DFT results

## TiSi2O6 (C2), -0.75% biaxial strain in the (001) plane
HSEsol results
computed energy band gap: 5.9 eV

## H2Sb2HfO6 (P-3m1, No. 164)
HSE06 hybrid DFT results
computed energy band gap: 4.7 eV

## defect chalcopyrite cadmium aluminum selenide (I-4, No. 82), biaxially strained by +2.4% in the (001) plane, cell otherwise fixed
TASK results
computed energy band gap: 3.5 eV
lab value: unstrained CdAl2Se4 (I-4): band gap = 3.08 eV (13 K, optical energy gap)

## cubic perovskite strontium stannate, pressurized to 16 GPa
r2SCAN meta-GGA results
computed energy band gap: 3.3 eV
lab value: SrSnO3 (Pnma) at ambient pressure: band gap = 4.16 eV

## alpha-cristobalite silica
PBE0 results
computed energy band gap: 8.2 eV
lab value: SiO2 (quartz, P3121): band gap = 9.0 eV (approximate)

## niobium dioxide (I4_1/a, No. 88), -2.4% uniaxial deformation along [001], cell otherwise fixed
DFT (PBEsol) results
remark: doubtful: the gap is so narrow that the bands may be crossed or inverted
computed energy band gap: 0.0 eV
lab value: NbO2 (distorted rutile, body-centred tetragonal, I41/a): band gap = 0.88 eV (film, resistance versus temperature)

## rocksalt scandium nitride, +3% uniaxial deformation along [001], cell otherwise fixed
HSE06 hybrid DFT results
remark: doubtful: the step to a band edge, which was taken from another method's bands, may not hold here
computed energy band gap: 1.0 eV
lab value: unstrained ScN (Fm-3m): band gap = 0.9 eV

## W2MoS6 (P3m1, No. 156)
HSE06@PBE results
computed energy band gap: 1.4 eV

## TiIrPb (P-62m, No. 189), pressurized to 2 GPa
DFT (PBEsol) results
computed energy band gap: 0.0 eV

## BaSrHf2O6 (P4/mmm, No. 123)
DFT (PBEsol) results
computed energy band gap: 3.6 eV

## Sb4As3I3 (Cm), +4.5% uniaxial strain along [001]
PBE+D3(BJ) results
computed energy band gap: 0.0 eV

## WMoN2 (P-3m1, No. 164), (0001)-plane biaxial strain: +2.4%
r2SCAN meta-GGA results
computed energy band gap: 0.0 eV

## Si4Ge3C (P-43m), -1.5% uniaxial strain along [111], other dimensions held
DFT (PBE) results
computed energy band gap: 0.0 eV

## InSbNAs (P3m1, No. 156)
LDA (VWN) results
computed energy band gap: 0.0 eV

## HfTiMoN3 (P3m1, No. 156)
DFT (PBE) results
computed energy band gap: 0.0 eV

## SnGe3Se4 (Pm, No. 6)
HSE06@PBE results
computed energy band gap: 1.1 eV

## Cs5AuSb2 (R-3m, No. 166)
r2SCAN meta-GGA results
computed energy band gap: 1.2 eV

## Pb4C3Ge (P-4m2, No. 115)
r2SCAN+D3(BJ) results
computed energy band gap: 0.0 eV

## Li2TaNbO6 (R3, No. 146), +1% [0001] uniaxial strain
DFT (PBEsol) results
computed energy band gap: 3.5 eV

## TaNbS2Se2, ultrathin sheet, under an in-plane biaxial strain of +1.6%
r2SCAN meta-GGA results
computed energy band gap: 0.0 eV

## VTaO4 (I-4m2, No. 119), (110)-plane biaxial strain: -2%
LAK results
computed energy band gap: 0.0 eV

## EuIn2As2 (P6_3/mmc, No. 194), +2% [1-100] uniaxial strain
r2SCAN meta-GGA results
computed energy band gap: 0.0 eV
lab value: EuIn2As2 (P63/mmc): band gap = 0.1 eV (doped, infrared interband onset)

## Cs2PbGeI6 (Fm-3m), +3% biaxial strain in the (001) plane
vdW-DF-cx results
computed energy band gap: 0.8 eV

## yttrium tritelluride (Cmcm, No. 63), [010]–[001] shear strain: +4.5%
PBE+D3(BJ) results
computed energy band gap: 0.0 eV